Calculated properties

| Crystal | Space group | System | Theory | Remark | Average volume per atom [Å3/atom] | experimental value |
|---|---|---|---|---|---|---|
| VRhCoIr | Pmmm | +0.8% biaxial strain in the (001) plane | PET-OMat-S (machine-learned potential) | - | 13.1 | - |
| Cu5Ni4Sn3 | P3m1 | +1% (11-20) biaxial strain | r2SCAN+rVV10 | - | 13.3 | - |
| Sc4CSeS2 | P-1 | +2.4% biaxial strain in the (001) plane | r²SCAN | - | 17.7 | - |
| HfNa2O6Ta | P4/mmm | - | PBEsol | - | 13.0 | - |
| TaCo | Pm-3m | -3% biaxial strain in the (001) plane | SOGGA | not the ground state | 13.9 | - |
| AuBr2ClCs2Rb2 | P2/m | - | PET-OMat-S (machine-learned potential) | - | 46.0 | - |
| magnesium hexafluorotitanate | P-31c | [0001] axis strained uniaxially by +1.5% | HSE06 | - | 12.7 | - |
| Cu2FrInS2 | C2/m | - | PBEsol | - | 29.1 | - |
| AsBe2Ge2P3 | C2 | - | PBEsol | - | 17.8 | - |
| AsS2 | P21 | - | rev-vdW-DF2 | - | 21.8 | - |
| selenium | R-3m | - | PET-OMat-S+D3(BJ) (machine-learned potential) | - | 24.4 | Se (P21/c): volume 29.81 Å³/atom (299 K, diffraction) |
| CoTi8 | I4/mmm | external pressure of 12 GPa | PBEsol | - | 14.2 | - |
| AuCdY4 | P4/mmm | - | r²SCAN | - | 28.0 | - |
| CCuNO | P21/m | -0.75% (001) biaxial strain | r2SCAN+D3(BJ) | - | 12.7 | - |
| ZrPt4Au4 | I4/mmm | - | r²SCAN | - | 16.7 | - |
| WMo2Co2 | I4mm | - | PBEsol | - | 13.3 | - |
| PbS2Se2W | C2/m | - | r2SCAN+rVV10 | - | 24.3 | - |
| NbGeC2 | P3m1 | -1% biaxial strain in the (0001) plane | r²SCAN | - | 13.0 | - |
| potassium tetrachloroplumbate(II) | C2/m | - | WC | - | 30.8 | - |
| Al2SbBi | P-4m2 | - | r²SCAN | - | 30.8 | - |
| CsHg | Pm-3m | - | r2SCAN+rVV10+SOC | - | 42.5 | - |
| CdMgSTe | I-4m2 | external pressure of 6 GPa | PET-OMat-S (machine-learned potential) | - | 21.8 | - |
| Hg4S2Se3Zn | Imm2 | - | PET-MAD-S 1.6 (machine-learned potential) | - | 26.8 | - |
| vacancy-ordered double perovskite cesium zirconium iodide | - | - | PBEsol | - | 42.6 | - |
| AsO8VY2 | I-4 | - | SCAN | - | 11.7 | - |
| CoMnRu2 | I4/mmm | - | SevenNet-l3i5 (machine-learned potential) | not the ground state | 12.5 | - |
| Mn2Pt3Ni3 | Cm | - | PBEsol | not the ground state | 12.8 | - |
| Cu3SbTe4 | P-43m | - | LDA | - | 26.5 | - |
| CsBrF2 | R-3m | - | AM05 | - | 32.6 | - |
| WCoFe6 | Fmmm | - | PBEsol | doubtful | 10.8 | - |
| Cu4SnSr | F-43m | - | PBEsol | - | 16.2 | - |
| copper gallium oxide | Pna21 | [001] axis strained uniaxially by -1.6% | PET-OMat-S (machine-learned potential) | - | 12.3 | unstrained CuGaO2 (Pna21): volume 11.90 Å³/atom (293 K, diffraction) |